According to AM05, Sc3Ga2AlN6 (space group Cm, No. 8) (-0.8% (100) biaxial strain) has a calculated minimum direct band gap of 2.558 eV. In the lab, BP (F-43m) shows a smallest direct gap of 4.25 eV (film, photo- and electroreflectance). At the GW (G0W0 from PBEsol) level, zinc-blende BP (-1% uniaxial deformation along [110]) shows a calculated minimum direct band gap of 4.131 eV. At the GLLB-SC level, AlPS4 (space group I222, No. 23) (+2.4% (001) biaxial strain) shows a calculated minimum direct band gap of 4.534 eV. As measured, CdSe (zincblende, F-43m) at ambient pressure has a band gap of 1.7 eV (300 K). At the GW (G0W0 from PBE) level, zinc-blende CdSe (space group F-43m, No. 216) (4 GPa) shows a calculated minimum direct band gap of 1.442 eV.